Simulation summary

In$_{2}$CuCo in P-6m2, hexagonal, at 3 gigapascals
functional: DFT (PBEsol)
lattice constant a: 2.997 Å
lattice constant c: 8.146 Å
density: 9.227 g/cm³
mean distance to the nearest neighbour: 2.645 Å
shortest distance from Cu to its first shell of neighbours: 2.729 Å
longest distance from Cu to its first shell of neighbours: 2.997 Å

ordered Ga$_{0.75}$Al$_{0.25}$N in Pm, monoclinic, at 5 gigapascals
functional: PBEsol+D3
calculated smallest direct gap: 2.658 eV
lab value: Ga0.75Al0.25N (alloy, P63mc): band gap = 3.95 eV (film, 106 nm, 300 K, spectroscopic ellipsometry)

MoSSe in P6$_{3}$mc, hexagonal, (0001)-plane biaxial strain: +0.8%
functional: PBE+D3(BJ)
volume: 19 Å³ per atom

Na$_{9}$Si$_{4}$ in Cmcm, orthorhombic
functional: r2SCAN meta-GGA
energy of formation: 0.0 eV per atom

zinc blende InN
functional: rev-vdW-DF2
bulk modulus: 126 GPa
lab value: InN (P63mc): bulk modulus = 125.5 GPa (powder, x-ray diffraction in a diamond-anvil cell)

Pd$_{3}$Na in I4/mmm, tetragonal, +3% biaxial (001) strain at constant perpendicular cell length
functional: DFT (PBEsol)
density of states within about 0.2 eV of the Fermi level: 1.260 states/eV per atom
mean Fermi velocity: 1.900 10⁵ m/s
energy relative to the unstrained cell: 19.38 meV/atom
mean in-plane stress, positive in tension: 6.395 GPa

Cu2SnBi in P-6m2
functional: DFT (PBEsol)
lattice constant a: 4.232 Å
lattice constant c: 5.070 Å
density: 9.604 g/cm³
mean distance to the nearest neighbour: 2.610 Å

Co$_{4}$WNb in F-43m, cubic
functional: DFT (PBEsol)
density: 11.92 g/cm³
mean distance to the nearest neighbour: 2.458 Å
lattice constant a: 6.585 Å
mean distance from the Nb site to its 16 nearest neighbours: 2.761 Å